First-principles data

| compound | symmetry | system | method | remark | theoretical least direct gap [eV] | measured |
|---|---|---|---|---|---|---|
| iridarsenite (IrAs2) | P21/c | - | r²SCAN+D3 | - | 1.25 | - |
| BaCu2GeS4 | P3121 | geometry: r2SCAN | DD-r²SCANH with spin-orbit coupling | - | 2.49 | band gap 2.47 eV (powder) |
| LiBaB9O15 | R-3c | - | AM05 | - | 5.88 | - |
| tetragonal tricadmium diphosphide | - | geometry: r2SCAN | HISS | - | 1.00 | band gap 0.5 eV (tetragonal, approximate value) |
| Hg3Se2Br2 | C2/m | at the r2SCAN+rVV10 geometry | LC-ωPBE | - | 7.16 | band gap 2.22 eV (direct) |
| ilmenite-type sodium metabismuthate | - | geometry: r2SCAN | B3LYP | - | 2.99 | - |
| TbInO3 (terbium indate) | P63cm | - | HSEsol | 4f levels left out | 3.83 | - |
| tetragonal TlInTe2 | I4/mcm | on the r2SCAN+rVV10 structure | QSGW with the vertex | - | 1.41 | - |
| strontianite (strontium carbonate) | - | - | GGA-PBEsol | - | 4.42 | - |
| diamond (carbon) | - | geometry: r2SCAN | HSE | - | 7.00 | smallest direct gap 7.3 eV (ultraviolet reflectance with Kramers-Kronig analysis) |
| HgF | I4/mmm | - | DFT-LDA | - | 2.65 | - |
| RbClO3 (rubidium chlorate) | R3m | - | AM05 | it relaxed far from the starting structure | 5.46 | - |
| ErBiW2O9 | Pnma | on the r2SCAN structure | PBE0 | 4f levels left out | 5.10 | - |
| vacancy-ordered double perovskite Rb2TeBr6 | Fm-3m | - | PBE0 | - | 3.58 | - |
| MnGeAs2 | I-42d | - | r²SCAN+D4 | - | 1.43 | - |
| NdGaO3 | Pnma | - | HSE06+D3 | 4f levels left out | 5.99 | smallest direct gap 6.29 eV (generalized ellipsometry) |
| CsErZnTe3 | Cmcm | at the r2SCAN+rVV10 geometry | TASK | 4f levels left out | 2.51 | band gap 2.12 eV (approximate value) |
| rutile MgF2 | P42/mnm | - | HSE06+D3 | - | 9.56 | band gap 12.0 eV |
| spinel cadmium dichromium tetraoxide | - | - | revPBE | - | 1.54 | - |
| NaInTe2 | I4/mcm | - | r²SCAN+D4 | - | 1.14 | - |
| InI (indium monoiodide) | Cmcm | - | HSEsol | - | 1.49 | - |
| K2Hg(CN)4 (potassium mercuricyanide) | Fd-3m | - | HSEsol | - | 7.56 | - |
| orthorhombic ZnSiN2 | Pna21 | on the r2SCAN structure | HISS | - | 6.10 | - |
| CsTbCdSe3 | Cmcm | at the r2SCAN+rVV10 geometry | CAM-B3LYP | 4f levels left out | 5.68 | band gap 2.6 eV (single crystal, (001) face) |